Simulation summary

When a MgZn4O5(110) slab (space group #139) (8.5 Å thin film) is calculated with PBEsol, the electron affinity is 3.9 eV. As measured, Zn0.8Mg0.2O (P63mc) has an electron affinity of 3.7 eV (film, UPS and UV-vis Tauc gap).

We ran PET-OMAD-S (machine-learned potential) on a neutral gallium-on-copper antisite defect (GaCu) in stannite CuZn2GaS4 (relative to the pure elements, supercell of 32 atoms) and found that its defect formation energy is 1.8 eV.

We ran PBEsol on W3Ni (space group #221) and found that its near-Fermi-level density of states (DOS, window half-width ≈ 0.2 eV) is 0.802 states/eV per atom and its ⟨vF⟩ is 4.858 10⁵ m/s.

We ran r²SCAN on aluminum substituting for hafnium (AlHf) in HfS2 (space group #122) (with 10% aluminum) and found that its theoretical widest gap in the density of states around EF is 2.441 eV and its theoretical occupied-unoccupied gap is 0.000 eV. Experiment gives undoped HfS2 (phase not stated) a band gap of 2.0 eV (bulk).